When monoclinic LiAuH2S2 (Pm, #6) is calculated with PBEsol, the conduction-band effective mass is 0.24 mₑ.
We ran PBEsol+DMFT on hexagonal PtTi2Se2Te4 (P-6m2, #187) and found that its highest long-lived on-site d-electron moment in the paramagnetic (PM) phase is 0.163 Bohr magnetons, its maximum instantaneous local moment of a d shell is 1.539 Bohr magnetons and its quasi-particle mass in units of the bare band mass is 1.140.
We ran r²SCAN on Mn3FePd2Ni6 (Pmm2) and found that its N(E) within ~0.4 eV of EF is 0.530 states/eV per atom, its spin polarization around the Fermi energy is -39.36 % and its maximum local spin moment is 3.866 Bohr magnetons.
When Fe2Pd3Ni3 (Pmmm) (-2% biaxial strain in the (001) plane) is calculated with r2SCAN+rVV10, the volume per atom is 12.3 Å³ per atom.
When Ag6ZnGa (P4/mmm) is calculated with PBEsol+D3(BJ), the calculated bandgap is 0.00 eV.
When trigonal BaLuP2O8 (P-3m1, #164) (P = 4 GPa) is calculated with HSE06, the volume per atom is 15.0 Å³ per atom.
We ran mBEEF on Ba2CdIn7 (P-4m2) and found that its N(E) within ~0.2 eV of EF is 0.337 states/eV per atom.
We ran r²SCAN on Ru3Ir3Co (Cm) (spins 120° spiral) (remark: doubtful) and found that its total energy relative to the calculation initialised with parallel magnetic moments is 220.1 meV per Co atom.
When tetragonal Hf8NiGe3 (P422, #89) (shear strain of +4.5% between the [100] and [001] directions) is calculated with PBEsol, the N(E) within ~0.4 eV of EF is 0.795 states/eV per atom, the E_strain is 9.277 meV per atom and the shear stress is 3.677 GPa.
When hexagonal SrNiO3 (P = 9 GPa) is calculated with GW (G0W0@HSE06) (remark: doubtful: the differences between the cells may be largely numerical noise or rounding), the strong-absorption edge at α = 10 × 10⁴ cm⁻¹ is 4.350 eV.
We ran PBEsol on Nb3Au4 (I4/mmm) and found that its ΔEf is -0.13 eV atom⁻¹.
When BaBiCuTe2Se (Cmc21) is calculated with PBEsol, the conduction-band effective mass is 0.18 mₑ.
We ran HSE06 on tetragonal Sc2FeZn4Ge2 (I4/mmm, #139) (ferromagnetic) (remark: doubtful: it includes the strain energy of another functional's geometry) and found that its ΔEf is -0.36 eV atom⁻¹.
We ran PBEsol+D3 on LiInGeS4 (I-4) (remark: without LO-TO splitting) and found that its ω_max(Γ) is 414 cm-1.
When La2Ru2CPb2 (C2/m) (at 0.5 GPa) is calculated with PBEsol, the N(E) within ~0.2 eV of EF is 0.577 states/eV per atom.
When monoclinic Rb4NiO4 (C2/m, #12) is calculated with r²SCAN, the volume per atom is 19.9 Å³ per atom.
When monoclinic Mg2SnHgSe4 (C2/m, #12) is calculated with r²SCAN, the ΔEf is -0.80 eV atom⁻¹.
We ran PBEsol on orthorhombic IrCo5Pt2 (Amm2, #38) and found that its volume per atom is 12.2 Å³ per atom.
We ran BLYP on monoclinic Ag8Al (C2/m, #12) (remark: doubtful) and found that its N(E) within ~0.2 eV of EF is 0.231 states/eV per atom.
When zinc-blende CdSe (F-43m) is calculated with HSE06+D3(BJ), the calculated minimum direct energy gap is 1.605 eV and the energy relative to the NiAs-type phase is -85.26 meV per atom. As measured, it has a band gap of 1.7 eV (sphalerite, 300 K, direct).
When an isolated sheet of ZrS2 is calculated with PBEsol, the ionisation energy is 6.38 eV.
When orthorhombic Cr2CoB2 (Immm, #71) is calculated with r²SCAN, the N(E) within ~0.2 eV of EF is 0.689 states/eV per atom.
We ran PET-OMat-S (machine-learned potential) on tetragonal SrAuZn2Ga (I4mm, #107) (remark: without LO-TO splitting) and found that its ω_max(Γ) is 172 cm-1.
We ran PBEsol on monoclinic SrCaPd2Sn4Si2 (C2, #5) (fixed SrCaPd2Ga4Si2 cell) and found that its calculated bandgap is 0.00 eV.
When rhombohedral InGaZnO4 (R3m, #160) is calculated with RPA@r2SCAN, the ΔEf is -1.94 eV atom⁻¹.
When hexagonal Pd6In2SnSb (P-6m2, #187) is calculated with PET-OMat-S (machine-learned potential) (remark: without LO-TO splitting), the ω_max(Γ) is 226 cm-1.
We ran HSE06 on cubic MoPd (Pm-3m, #221) (remark: doubtful: it includes the strain energy of another functional's geometry) and found that its relative energy vs. the Pmma polymorph is 577.4 meV per atom.
When HfZr3Ni2Ge2Si2 (Cm) is calculated with r²SCAN, the minimum first-shell distance around Zr is 2.720 Å and the distance from Zr to its farthest first-shell neighbor is 3.431 Å.
When tetragonal CdMg4S2Se3 (I-4m2, #119) is calculated with PBEsol+D3(BJ), the ΔEf is -1.17 eV atom⁻¹.
When orthorhombic FeCoNi6 (Pmm2, #25) is calculated with MACE-MPA-0 (machine-learned potential), the ΔEf is -0.04 eV atom⁻¹.
When Ru is calculated with vdW-DF-cx, the calculated bandgap is 0.00 eV. In experiments on it, the band gap is 0 eV (a metal, no gap).
When trigonal ordered Sn0.375Ge0.25Si0.375 (P3m1, #156) is calculated with HSE06, the N(E) within ~0.2 eV of EF is 0.113 states/eV per atom.